Calculated properties

Measurements on Nb2O5 (phase not stated) find an electron affinity of 4.25 eV (from conduction band minimum versus vacuum).
Task: estimate the r2SCAN result for the niobium(V) oxide(010) surface (Pmmn) (19.3 Å film).
Answer: electron affinity 4.43 eV

Task: estimate the r2SCAN result for LaNi$_2$Pt$_3$ (Cmmm).
Answer: net moment 0.26 μB per atom

Measurements on Ge2SSe (alloy, Pnma) find a band gap of 1.38 eV (polarised absorption and photoreflectance).
Task: estimate the HSE06@PBE result for Ge2SSe (P21/m).
Answer: theoretical band gap 1.66 eV

Q: What does r2SCAN+rVV10 give for W$_2$Mo (I4/mmm)?
A: The density of states within about 0.4 eV of the Fermi level is 0.503 states/eV per atom.

Task: estimate the PBEsol result for copper replacing iron (Cu$_\text{Fe}$) in iron triantimonide (Im$\bar{3}$) (1 in 8).
Answer: largest spin moment on one atom 0.874 μB

Task: estimate the PBE result for the WMnAs(100) surface (P4/nmm) (3.8 Å film) (remark: doubtful).
Answer: theoretical band gap 0.00 eV

Q: What does PW91 give for Ti$_4$Ta$_2$NbVSi$_8$ (Cmmm) (remark: doubtful: it includes the strain energy of another functional's geometry)?
A: The energy of formation is -0.39 eV per atom.

Task: estimate the LDA result for the CoNiSi$_4$(101) surface (P4/mmm) (12.4 Å film) (remark: doubtful: it includes the strain energy of another functional's geometry).
Answer: surface energy 1.62 J/m²

Q: What does PBEsol give for the ScAlN$_2$(010) surface (C2/m) (4.5 Å film)?
A: The ionization potential is 3.84 eV.

Task: estimate the HSE06@PBE result for phosphorus replacing oxygen (P$_\text{O}$) (site 1 of 8) in silicon dioxide (P1) (1 in 16).
Answer: theoretical gap between filled and empty levels 2.824 eV, net spin moment of the cell 1 μB and largest spin moment on one atom 0.312 μB

Q: What does PBEsol give for a (100)-oriented slab of titanium monosilicide (about 10 Å thick, with C for the outermost Si)?
A: The density of states within about 0.2 eV of the Fermi level is 0.448 states/eV per atom.

Task: estimate the PBEsol result for Sc$_6$YGa$_3$N$_{10}$ (Amm2).
Answer: mean distance from Y to its 6 nearest neighbours 2.259 Å

Q: What does PBE give for sulfur replacing nitrogen (S$_\text{N}$) (next to 3 Ge) in Ge$_3$Si$_3$N$_8$ (R3) (1 in 16)?
A: The lattice constant a is 9.634 Å, the lattice constant c is 5.907 Å, the mean distance from the doped site to its 3 nearest neighbours is 2.218 Å and the change in volume per atom is 5.023 %.

Measurements on ZnO (P63mc) find a volume of 11.90 Å³/atom (298 K, diffraction).
Q: What does PBE give for ZnO (Pm-3n)?
A: The volume is 15.1 Å³ per atom.

Q: What does PBEsol give for gold replacing magnesium (Au$_\text{Mg}$) in MgCdSn$_2$O$_6$ (R3) (1 in 4)?
A: The lattice constant a is 5.431 Å, the lattice constant c is 14.60 Å, the mean distance from the doped site to its 6 nearest neighbours is 2.297 Å and the change in volume per atom is 2.383 %.

Task: estimate the r2SCAN result for Pb$_4$S$_2$SeTe (R3m).
Answer: theoretical smallest direct gap 0.830 eV

Q: What does LDA give for Cs$_4$Sn$_3$PbBr$_{12}$ (Im$\bar{3}$m) (remark: doubtful: it includes the strain energy of another functional's geometry)?
A: The energy of mixing from CsPbBr3 and CsSnBr3 in the Pm-3m structure is 0.729 meV/atom.

Q: What does r2SCAN give for selenium replacing boron (Se$_\text{B}$) in hexagonal rhenium diboride (P6$_3$/mmc) (1 in 16)?
A: The density of states within about 0.4 eV of the Fermi level is 0.146 states/eV per atom.

Task: estimate the PBEsol result for the (11-20) surface of Nb2SC MAX phase (P63/mmc) (6.5 Å film).
Answer: density of states within about 0.2 eV of the Fermi level 0.797 states/eV per atom

Task: estimate the optB88-vdW result for Ni$_3$Al$_5$ (P4/mmm).
Answer: density of states within about 0.4 eV of the Fermi level 0.321 states/eV per atom

Task: estimate the PBEsol result for aluminum replacing zinc (Al$_\text{Zn}$) in HgZnTe$_2$ (R3m) (1 in 7).
Answer: substitution energy 0.77 eV

Task: estimate the PW91 result for silver replacing titanium (Ag$_\text{Ti}$) (site 2 of 2) in WTi$_4$C$_5$ (R$\bar{3}$m) (25% Ag).
Answer: density of states within about 0.4 eV of the Fermi level 0.444 states/eV per atom

Task: estimate the LDA result for the bcc gold(110) surface (11.5 Å film).
Answer: density of states within about 0.2 eV of the Fermi level 0.299 states/eV per atom

Task: estimate the rev-vdW-DF2 result for the In$_2$AsSb(100) surface (Pmn2$_1$) (6.8 Å film) (remark: doubtful: it includes the strain energy of another functional's geometry).
Answer: surface energy 0.53 J/m²